- galena (PbS): PBEsol mean atomic volume 25.6 Å^3/atom; vs experiment: volume = 25.91 Å³/atom (150 K, diffraction)
- C15 Zn2Zr [Fd-3m]: PBEsol electronic DOS in a window of about ±0.2 eV centered on the Fermi energy 1.235 states/eV per atom
- WRh3 [P63/mmc]: PBEsol crystallographic density Dx 14.75 g/cm^3, mean nearest-neighbor separation 2.674 Å, lattice parameter along the a axis 5.440 Å, unit cell dimension c 4.329 Å, avg. NN distance at the Rh site (12 neighbors) 2.697 Å; vs experiment: a = 5.453, c = 4.35 Å (diffraction)
- Al5Co2 [P63/mmc], -3% isotropic strain within the (0001) plane: r2SCAN electronic DOS in a window of about ±0.4 eV centered on the Fermi energy 0.243 states/eV per atom, strain-induced change in total energy 24.90 meV atom⁻¹, mean in-plane stress (negative in compression) -10.14 GPa
- AlBN2, sheet: PBE ionization energy 5.36 eV
- AlCuTe2 [P3m1]: B3LYP theoretical Eg 0.29 eV; vs experiment: AlCuTe2 (I-42d): band gap = 2.06 eV
- Zn4ZrSb2As2 [P4/mmm]: PBEsol electronic DOS in a window of about ±0.2 eV centered on the Fermi energy 0.294 states/eV per atom
- Zn2MgTe3 [Imm2]: PBE conduction-band effective mass 0.11 m_0